Simulation summary

We ran MS2 on fcc nickel and found that its spin moment at the Ni site is 0.86 μ_B. In experiments on it, the ordered moment is 0.6 μB (fcc, for Ni, 0 K, neutron diffraction).
When BaNiF4 (space group Cmc21) is calculated with B3LYP, the spin moment at the Ni site is 1.73 μ_B. Measurements on it find an ordered moment of 2 μB (for Ni, approximate, moments along b).
We ran B3LYP on Ni13Nd3B2 (space group #191) (remark: 4f moments left out) and found that its spin moment at the Ni site is 0.71 μ_B.
When NiSO4·H2O (space group C2/c) is calculated with PBE+D3 (remark: D3 may have made this false), the spin moment at the Ni site is 1.59 μ_B.
When pyrite-type nickel disulphide (space group #205) is calculated with rVV10, the spin moment at the Ni site is 0.76 μ_B. In the lab, it shows an ordered moment of 1.17 μB (for Ni, 4.2 K, neutron powder diffraction).
When trinickel tellurate (space group #146) is calculated with PBE0, the spin moment at the Ni site is 1.72 μ_B. When it is measured, the ordered moment is 2.03 μB (for Ni, neutron powder diffraction).
We ran optB86b-vdW on orthorhombic Ruddlesden–Popper La-4310 (space group #64) and found that its spin moment at the Ni site is 0.46 μ_B.
We ran vdW-DF2 on Ni2MnGa (space group Fm-3m) and found that its spin moment at the Ni site is 0.35 μ_B and its spin moment at the Mn site is 3.39 μ_B. Measurements on it find an ordered moment of 0.24 μB (L2_1, for Ni, extrapolated to 0 K, polarised neutron scattering) and an ordered moment of 2.74 μB (L2_1, for Mn, extrapolated to 0 K, polarised neutron scattering).
When Heusler SnMnNi2 (space group #225) is calculated with r²SCAN+D4, the spin moment at the Ni site is 0.29 μ_B and the spin moment at the Mn site is 3.83 μ_B.
We ran revPBE on Heusler Ni2HfAl (space group Fm-3m) and found that its spin moment at the Ni site is 0.00 μ_B.
When Ni3S2 (space group R32) is calculated with LDA, the spin moment at the Ni site is 0.00 μ_B.
We ran r²SCAN with its own U and V on NiPS3 (space group C2/m) (on the r2SCAN+rVV10 structure) and found that its spin moment at the Ni site is 1.64 μ_B. When it is measured, the ordered moment is 1.05 μB (monoclinic layered honeycomb, for Ni, quoted from earlier experiment).